First-principles data

1. Rb2LiVS4 [Fddd]: G₀W₀@HSE06 smallest direct quasiparticle gap from G0W0 on top of HSE06 3.47 eV, minimum direct gap minus fundamental gap (G0W0 on HSE06) 0.00 eV
2. Zn2Al2S5 [P21, #4]: G₀W₀@HSE06 smallest direct quasiparticle gap from G0W0 on top of HSE06 5.06 eV, minimum direct gap minus fundamental gap (G0W0 on HSE06) 0.00 eV
3. chalcopyrite MgGeP2: G₀W₀@HSE06 smallest direct quasiparticle gap from G0W0 on top of HSE06 2.52 eV, minimum direct gap minus fundamental gap (G0W0 on HSE06) 0.00 eV [measured: MgGeP2 (sphalerite, F-43m): band gap 2.0 eV]
4. chalcopyrite BeGeAs2: G₀W₀@HSE06 smallest direct quasiparticle gap from G0W0 on top of HSE06 2.03 eV, minimum direct gap minus fundamental gap (G0W0 on HSE06) 0.37 eV
5. ordered In1.5Ga0.5O3 [Ia-3, #206]: G₀W₀@HSE06 smallest direct quasiparticle gap from G0W0 on top of HSE06 3.64 eV, minimum direct gap minus fundamental gap (G0W0 on HSE06) 0.09 eV
6. Cd3BeTe4 [I-42m, #121]: G₀W₀@HSE06 smallest direct quasiparticle gap from G0W0 on top of HSE06 2.50 eV, minimum direct gap minus fundamental gap (G0W0 on HSE06) 0.00 eV
7. Zn2TeSe [P-4m2]: G₀W₀@HSE06 smallest direct quasiparticle gap from G0W0 on top of HSE06 2.44 eV, minimum direct gap minus fundamental gap (G0W0 on HSE06) 0.00 eV [measured: ZnSe0.5Te0.5 (alloy, F-43m): band gap 2.3 eV]
8. Ga2Si2O7 [P21/c, #14]: G₀W₀@HSE06 smallest direct quasiparticle gap from G0W0 on top of HSE06 7.69 eV, minimum direct gap minus fundamental gap (G0W0 on HSE06) 0.10 eV
9. RbAg2Cl3 [Cmcm]: G₀W₀@HSE06 smallest direct quasiparticle gap from G0W0 on top of HSE06 4.84 eV, minimum direct gap minus fundamental gap (G0W0 on HSE06) 0.00 eV
10. HgCd3Se4 [P-43m]: G₀W₀@HSE06 smallest direct quasiparticle gap from G0W0 on top of HSE06 1.41 eV, minimum direct gap minus fundamental gap (G0W0 on HSE06) 0.00 eV
11. Mg2V2O7 [C2/c], start: HSE06: G₀W₀@HSE06 smallest direct quasiparticle gap from G0W0 on top of HSE06 6.15 eV, minimum direct gap minus fundamental gap (G0W0 on HSE06) 0.11 eV
12. ordered Mg0.2Zn0.8S [P3m1, #156]: G₀W₀@HSE06 smallest direct quasiparticle gap from G0W0 on top of HSE06 4.17 eV, minimum direct gap minus fundamental gap (G0W0 on HSE06) 0.00 eV
13. KBa2Ga2F11 [I4/mmm, #139]: G₀W₀@HSE06 smallest direct quasiparticle gap from G0W0 on top of HSE06 11.59 eV, minimum direct gap minus fundamental gap (G0W0 on HSE06) 0.05 eV
14. chalcopyrite CuGaTe2 [I-42d]: G₀W₀@HSE06 smallest direct quasiparticle gap from G0W0 on top of HSE06 1.48 eV, minimum direct gap minus fundamental gap (G0W0 on HSE06) 0.00 eV [measured: band gap 1.2 eV]
15. Ho2O2Se [I4/mmm]: G₀W₀@HSE06 (remark: 4f levels left out) smallest direct quasiparticle gap from G0W0 on top of HSE06 4.27 eV, minimum direct gap minus fundamental gap (G0W0 on HSE06) 0.49 eV
16. ZnInAsS [R3m, #160]: G₀W₀@HSE06 smallest direct quasiparticle gap from G0W0 on top of HSE06 1.35 eV, minimum direct gap minus fundamental gap (G0W0 on HSE06) 0.00 eV
17. Cd2Ga2Se5 [P21, #4]: G₀W₀@HSE06 smallest direct quasiparticle gap from G0W0 on top of HSE06 2.70 eV, minimum direct gap minus fundamental gap (G0W0 on HSE06) 0.00 eV
18. Cs2Ta3Br9 [C2/m]: G₀W₀@HSE06 smallest direct quasiparticle gap from G0W0 on top of HSE06 2.92 eV, minimum direct gap minus fundamental gap (G0W0 on HSE06) 0.04 eV
19. Y(NO3)3 [P21/c, #14]: G₀W₀@HSE06 smallest direct quasiparticle gap from G0W0 on top of HSE06 7.90 eV, minimum direct gap minus fundamental gap (G0W0 on HSE06) 0.00 eV
20. Mg2ZnTe3 [Cc, #9]: G₀W₀@HSE06 smallest direct quasiparticle gap from G0W0 on top of HSE06 3.63 eV, minimum direct gap minus fundamental gap (G0W0 on HSE06) 0.00 eV